First-principles data

Ta3Cd (Cmmm) by PET-OMAD-S (machine-learned potential) -> volume 18.1 Å³/atom
kagome FeGe by HSE -> volume 15.6 Å³/atom; vs observed: FeGe (P213): volume 12.89 Å³/atom (diffraction)
GaAlNP (P3m1) by GGA-PBEsol -> volume 15.1 Å³/atom
CaRhO6I (P312) by AM05 -> volume 13.0 Å³/atom
TaAlSi (Fdd2) by optB88-vdW -> volume 15.7 Å³/atom
Zn2SnSe4 (I-4), at 6 GPa by OFR2 -> volume 22.3 Å³/atom
KGaPH (P3m1) by GGA-PBEsol -> volume 19.5 Å³/atom
Tl2BaCd2O4 (C2/m) by MS1 -> volume 20.8 Å³/atom